DFT results

* NaTmF₄ (space group P3), temperature: 300: DFT-r2SCAN lattice thermal conductivity along the most conductive direction at 300 K (BTE, r2SCAN) 2.72 W/m·K, isotopically pure average lattice thermal conductivity at 300 K (r2SCAN, BTE) 2.40 W/m·K, proportion of heat-carrying phonon scattering due to four-phonon interactions in an r2SCAN BTE calculation at 300 K 7.0 %, phonon mean free path at 50% cumulative lattice thermal conductivity at 300 K (BTE, r2SCAN) 17.7 nm, r2SCAN-BTE κl ∥ a at 300 K 2.24 W/m·K, b-axis lattice thermal conductivity at 300 K from the Boltzmann transport equation with r2SCAN 2.24 W/m·K
* MgO, temperature: 300: r²SCAN+rVV10 lattice thermal conductivity along the most conductive direction at 300 K (BTE, r2SCAN) 62.54 W/m·K, isotopically pure average lattice thermal conductivity at 300 K (r2SCAN, BTE) 72.08 W/m·K, proportion of heat-carrying phonon scattering due to four-phonon interactions in an r2SCAN BTE calculation at 300 K 10.1 %, phonon mean free path at 50% cumulative lattice thermal conductivity at 300 K (BTE, r2SCAN) 44.6 nm, r2SCAN-BTE κl ∥ a at 300 K 62.54 W/m·K, b-axis lattice thermal conductivity at 300 K from the Boltzmann transport equation with r2SCAN 62.54 W/m·K [lab value: thermal conductivity 60 W/(m K) (295 K)]
* MgZr(BO₃)₂ (space group R3̄), temperature: 300: DFT-r2SCAN lattice thermal conductivity along the most conductive direction at 300 K (BTE, r2SCAN) 9.72 W/m·K, isotopically pure average lattice thermal conductivity at 300 K (r2SCAN, BTE) 9.31 W/m·K, proportion of heat-carrying phonon scattering due to four-phonon interactions in an r2SCAN BTE calculation at 300 K 4.0 %, phonon mean free path at 50% cumulative lattice thermal conductivity at 300 K (BTE, r2SCAN) 29.9 nm, r2SCAN-BTE κl ∥ a at 300 K 9.72 W/m·K, b-axis lattice thermal conductivity at 300 K from the Boltzmann transport equation with r2SCAN 9.72 W/m·K
* CdGeTeO₆ (space group P312), temperature: 300: DFT-r2SCAN lattice thermal conductivity along the most conductive direction at 300 K (BTE, r2SCAN) 10.82 W/m·K, isotopically pure average lattice thermal conductivity at 300 K (r2SCAN, BTE) 9.42 W/m·K, proportion of heat-carrying phonon scattering due to four-phonon interactions in an r2SCAN BTE calculation at 300 K 7.7 %, phonon mean free path at 50% cumulative lattice thermal conductivity at 300 K (BTE, r2SCAN) 36.8 nm, r2SCAN-BTE κl ∥ a at 300 K 10.82 W/m·K, b-axis lattice thermal conductivity at 300 K from the Boltzmann transport equation with r2SCAN 10.82 W/m·K